Calculated properties

1. trigonal La1 O6 Sc1 Y2 [P3m1]: DFT (PBE) (remark: doubtful) hole eff. mass (directional harmonic avg.) 1.528 mₑ
2. hexagonal Ca1 Co10 Ti1 [P6/mmm], (0001) plane strained biaxially by -1.5%: DFT (PBEsol) (remark: doubtful) DOS near EF (about ±0.4 eV) 1.381 states/eV per atom, spin polarization near the Fermi level -62.19 %, maximum spin magnetic moment on a single atom 1.568 Bohr magnetons
3. Hg₂Nb₂O₇ pyrochlore, (001) plane strained biaxially by +1%: MACE-MPA-0 (machine-learned potential) mean atomic volume 13.9 Å3/atom
4. rhombohedral B4 N1 P3 [R3m]: PET-MAD-S 1.6 (machine-learned potential) bulk modulus B 193 GPa
5. rhombohedral Ge1 Pb9 [R3m]: MACE-MPA-0 (machine-learned potential) G_VRH 5.33 GPa, Young's modulus (Voigt–Reuss–Hill average) 15.06 GPa, elastic modulus C11 36.53 GPa, elastic modulus C12 24.79 GPa, elastic modulus C13 23.91 GPa, elastic modulus C33 39.32 GPa
6. hexagonal Al1 Lu1 O3 [P6₃/mmc], (101̄0) plane strained biaxially by -1.5%: PET-OMAD-S (machine-learned potential) mean atomic volume 11.1 Å3/atom
7. orthorhombic ordered Ga₀.₅Al₀.₅N [Pmn2₁], (100) plane strained biaxially by +1.5%: PW91 hole eff. mass (directional harmonic avg.) 0.584 mₑ
8. monoclinic Ir1 O4 Ti1 [P2₁/c]: PBEsol+U mean atomic volume 10.7 Å3/atom
9. wurtzite AlN [P63mc], -1% biaxial strain in the (10-10) plane: MEAM (force field) E(ε) − E(0) 1.941 meV per atom, average in-plane stress (tensile positive) -2.819 GPa
10. rock-salt CsF [Fm-3m]: rSCAN hole eff. mass (directional harmonic avg.) 1.952 mₑ
11. orthorhombic Hf2 N3 Ti1 [Immm]: DFT (PBE) mean atomic volume 11.1 Å3/atom
12. monoclinic C3 Ge1 O8 [C2], +2% strain applied along the [100] axis: DFT-LDA electron band mass 1.01 mₑ
13. rhombohedral Al1 In1 O6 Sc2 [R3], R3-ordered, unlike-pair fraction 77%: DFT (PBE) ΔEf -2.86 eV per atom
14. tetragonal Cu1 Mn1 Sb1 [I4̄m2]: DFT (PBE) DOS near EF (about ±0.4 eV) 0.391 states/eV per atom, maximum spin magnetic moment on a single atom 3.737 Bohr magnetons; vs expt.: Cu1 Mn1 Sb1 (cubic, F-43m): ordered moment = 3.9 μB (for Mn, 4.2 K)
15. In2ClBr, sheet, +2% biaxial strain in its plane: GLLB-SC hole eff. mass (directional harmonic avg.) 0.626 mₑ
16. MgTe [Fm-3m], +2% uniaxial strain along [111]: PBE+D3(BJ) calculated smallest valence-to-conduction band gap at the same k-point 2.233 eV; vs expt.: unstrained MgTe (zincblende, F-43m): band gap = 3.4 eV (direct, low temperature)
17. trigonal Al2 Au3 Cu2 Pd2 [P3m1]: SevenNet-0 (machine-learned potential) ΔEf -0.36 eV per atom
18. orthorhombic ordered Ta₀.₅Nb₀.₅N [Pmm2]: rSCAN DOS near EF (about ±0.4 eV) 0.068 states/eV per atom
19. tetragonal As2 Mg1 Na2 Zn1 [P4̄m2], (001) plane strained biaxially by -1%: DFT (PBEsol) lattice parameter a 4.180 Å, c lattice constant 7.150 Å, calculated density 3.795 g/cm³, average nearest-neighbour interatomic distance 2.748 Å, shortest bond length from Zn to its first coordination sphere 2.617 Å, distance from zinc to the furthest atom in its first coordination sphere 2.617 Å
20. tetragonal Ca2 Cl2 Cu1 O2 [I4/mmm]: TPSS DOS near EF (about ±0.2 eV) 0.122 states/eV per atom
21. tetragonal Co2 Rh1 Ta1 [P4/mmm], (100) plane strained biaxially by -0.75%: PET-OMat-S (machine-learned potential) (remark: without LO-TO splitting) highest-frequency Γ mode without LO–TO splitting 250 cm^-1
22. β-Y₂Si₂O₇, +1% strain applied along the [001] axis: PET-OMat-S (machine-learned potential) mean atomic volume 13.4 Å3/atom; vs expt.: unstrained Y2Si2O7 (C2/m): volume = 12.92 Å³/atom (280 K, diffraction)
23. S3 Se3 W2 Zr1, isolated sheet: DFT (PBEsol) (remark: doubtful) electron affinity (EA) 5.35 eV
24. CsCl-type AgF, (001) plane strained biaxially by +2%: DFT (PBE) mean atomic volume 14.2 Å3/atom; vs expt.: unstrained AgF (Fm-3m): volume = 14.89 Å³/atom (diffraction)